Hg3(SO4)2(OH)2·H2O (C2/c): calculated and measured properties

Volume: calculated: r2SCAN+rVV10 11.15 Å³/atom | measured: 11.41 Å³/atom (diffraction)